Computed values

Formula, Symmetry, Method, Remark, Formation enthalpy [eV per atom], measured
chalcopyrite-type zinc silicon diphosphide, -, PBE+D3, -, -0.3, "formation enthalpy = -123.9 kJ/mol, or -0.321 eV/atom"
Tl2O3, Ia-3, GGA-PBE, -, -0.6, formation enthalpy = -0.80918 eV/atom (298 K)
CrB-type ZrPt, -, BEEF-vdW, -, -1.1, "formation enthalpy = -190 kJ/mol, or -0.99 eV/atom"
NdB6 (neodymium hexaboride), #221, GGA-PBE, -, -0.5, formation enthalpy = -327 kJ/mol (at 298 K)
scheelite lithium yttrium tetrafluoride, -, PBE0, -, -3.9, -
theta-Fe4Al13, -, vdW-DF2, -, -0.3, -
intermetallic Th7Rh3, #186, r2SCANh, -, -0.7, "formation enthalpy = -757.3 kJ/mol (hexagonal, 298 K)"
ScOs2, P63/mmc, GGA-PBE, -, -0.4, -
rock salt potassium hydride, -, LAK, -, -0.3, formation enthalpy = -14.2 kcal/mol (298 K)
tetragonal zircon BiVO4, I41/amd, rVV10, -, -2.1, -
Cs2ZnGe3Te8, #19, r2SCAN+D4, -, -0.5, -
intermetallic Fe2MnGa, #225, PBE+D3, -, -0.1, -
Cs2HgCl4 (caesium tetrachloromercurate), #62, r2SCAN meta-GGA, -, -1.7, -
monoclinic nickel tungsten oxide, -, HSE06+D3, D3 may have made this false, -1.9, formation enthalpy = -270.9 kcal/mol (298 K)
trippkeite (copper(II) metaarsenite), -, MS2, -, -1.1, -
LaTe3 (lanthanum tritelluride), #63, HSEsol, -, -1.2, -